First-principles data

According to PBEsol, PdHfMg (space group P4/nmm, tetragonal) has a mean atomic volume of 18 Å^3/atom. At the HSE06 level, Ga4Mn (space group Im-3m, cubic) shows a mean atomic volume of 18 Å^3/atom. At the r2SCAN+rVV10 level, Zr2TiTe6 (space group R-3) shows a mean atomic volume of 30 Å^3/atom. According to HSE06, SnCdAg2SeS3 (space group Pm, monoclinic) (remark: doubtful: this method may have relaxed the cell to another structure than the given one) has a mean atomic volume of 27 Å^3/atom. At the PET-OMat-S (machine-learned potential) level, InAl2P3 (space group I-4m2) (+3% uniaxial strain along [001]) shows a mean atomic volume of 23 Å^3/atom. According to r2SCAN+D3(BJ)-ATM, Al2GaScN4 (space group P3m1, trigonal) (uniaxially strained by +1% along [0001]) has a mean atomic volume of 12 Å^3/atom. At the r2SCAN-L level, Sn2InAu (space group P4mm, tetragonal) shows a mean atomic volume of 24 Å^3/atom. At the r2SCAN+SOC level, CuSc5S8 (space group F-43m, cubic) shows a mean atomic volume of 21 Å^3/atom. According to r²SCAN, Ga2Al2N3Sb (space group Cmm2) has a mean atomic volume of 15 Å^3/atom. At the SevenNet-0 (machine-learned potential) level, Y4HfZr3Sb4 (space group C2/m) shows a mean atomic volume of 25 Å^3/atom. According to PET-OMAD-S (machine-learned potential), Ga2SeS3 (space group P1, triclinic) has a mean atomic volume of 22 Å^3/atom. At the HSE12s level, rhombohedral Bi (space group R-3m, rhombohedral) (uniaxially strained by +3% along [1-100]) shows a mean atomic volume of 36 Å^3/atom. When unstrained Bi (R-3m) is measured, the volume is 35.38 Å³/atom (diffraction).